DFT results

| formula | space group | system | theory | result | experiment |
|---|---|---|---|---|---|
| CsCuNpS3 | Cmcm | - | r²SCAN | mean atomic volume 26.6 Å^3/atom | volume 25.55 Å³/atom (100 K, diffraction) |
| LaPdGa6 | P4/mmm | - | r²SCAN | density 7.25 g/cm^3; E_hull (compound itself excluded from the hull) -18 meV per atom; cohesive energy 3.71 eV atom⁻¹; electronic density of states at the Fermi level N(EF) 0.30 per eV per atom | - |
| ordered Ba0.2Ca0.8O | R-3m | N substitutional on O | the study of a defect (r2SCAN, against HSE06's band edges) | ΔHf of the defect at EF = E_VBM + Eg/2 in its most favorable growth limit 1.43 eV | - |
| MgCoSi | P4/nmm | - | r2SCAN with the RPA's correction | RPA-corrected average energy of a set of vacancies 1.66 eV | - |
| Rb2Zn2BeSe4 | Ibam | ion: Zn, by: vacancy, directions: 1 | HSE06 (on a learned potential's structures, which DFT didn't relax again where its forces were small, with any size correction from that potential's own relaxations, and in HSE06's lattice) | activation energy for zinc migration by the vacancy mechanism along the most favourable path, calculated with HSE06 0.43 eV | - |
| (001) β-uranyl hydroxide surface | - | - | r2SCAN+rVV10 | IP 7.53 eV | - |
| ZrAgIn | Pnma | - | r²SCAN | density 8.46 g/cm^3; E_hull (compound itself excluded from the hull) 116 meV per atom; cohesive energy 3.83 eV atom⁻¹; electronic density of states at the Fermi level N(EF) 0.62 per eV per atom | - |
| HgBeTe2 | P-4m2 | - | r2SCAN+rVV10 | computed E_gap 0.75 eV | - |
| CoNi2H | P-3m1 | elements: metals | r²SCAN | formation energy of the most stable exchange antisite pair 0.00 eV | - |
| zinc selenate | Pnma | - | HSE06 | computed E_gap 4.52 eV | - |
| (131) La3InSe6 surface | Cmc21 | - | r2SCAN+rVV10 | E_surf 0.67 J/m² | - |
| monoclinic barium bismuthate | C2/m | - | r2SCAN+rVV10 | G-modulus 44 GPa; tensile modulus 119 GPa | - |
| (011) HfMo7N12 surface | Cm | - | PBEsol | E_surf 1.95 J/m² | - |
| La2TeS2 | Pnma | - | HSE06+D3 | formation energy -2.32 eV atom⁻¹ | - |
| Sn3Ta2NbS6 | P63 | - | r2SCAN+rVV10 | mean atomic volume 20.5 Å^3/atom | - |
| Ti3Os4Ge | Im-3m | - | r²SCAN | G-modulus 144 GPa; tensile modulus 366 GPa | - |